* La8W2Te4SeS (C2/m): PET-OMat-S (machine-learned potential) lowest zone-center optical phonon frequency (negative if imaginary) -48.16 cm⁻¹
* ordered Mg₀.₅Hg₀.₂₅Zn₀.₂₅Se₀.₇₅S₀.₂₅ (Cm), at 3 GPa: r²SCAN mean atomic volume 24 Å³ per atom
* TaNiCu2 (Pmmn): r²SCAN E_f 0.0 eV per atom
* Co₅Pt₂Fe₂Mn (P4mm): vdW-DF2 density of electronic states g(E) within roughly 0.2 eV on either side of the Fermi level 0.904 states/eV per atom, spin polarization near E_F -20.78 %, largest on-site spin moment 2.749 Bohr magnetons
* Co3Ni3In2 (R3m): PET-OMat-S (machine-learned potential) E_f 0.1 eV per atom
* ordered Ta₀.₅Nb₀.₅Pd₂ (Cmmm), -2% biaxial strain in the (001) plane: r²SCAN (remark: doubtful) strain energy per atom 18.71 meV atom⁻¹
* Pt₂PdMg₄ (R-3m): MACE-MPA-0 (machine-learned potential) Hill-averaged shear modulus G_H 36.92 GPa, VRH Young's modulus 96.08 GPa, c11 134.6 GPa, c12 61.73 GPa, c13 50.78 GPa, c33 130.4 GPa
* AgCu₅Se (P4/mmm): GGA-PBEsol mean atomic volume 14 Å³ per atom
* ordered LaCd₀.₅Zn₀.₅PO (P-4m2): MACE-MPA-0 (machine-learned potential) c44 29.72 GPa, polycrystalline Poisson's ratio ν (Hill average) 0.288, isotropic aggregate V_P 4.510 km s⁻¹, speed of sound (shear waves, polycrystal) 2.462 km s⁻¹, Debye temperature from elastic constants 306.4 K
* ordered Cd₀.₂₅Hg₀.₅Zn₀.₂₅Te (I-4): SevenNet-l3i5 (machine-learned potential) compression modulus 36 GPa
* C5H6N2O5 (P-1): HSE12s computed bandgap 3.7 eV
* zirconium silicon sulfide (P4/nmm), -2% biaxial strain in the (110) plane: r²SCAN unit-cell parameter a 3.537 Å, lattice parameter c 7.944 Å, density 5.061 g/cc, avg. NN distance r_NN 2.560 Å, shortest Si nearest-neighbour distance 2.464 Å, distance from silicon to the furthest atom in its first coordination sphere 2.786 Å [observed: unstrained ZrSiS (tetragonal PbFCl type, P4/nmm): a = 3.545, c = 8.058 Å (single crystal, 293 K, single-crystal X-ray diffraction); unstrained ZrSiS (tetragonal, P4/nmm): density = 4.96 g/cm³ (calculated from X-ray cell)]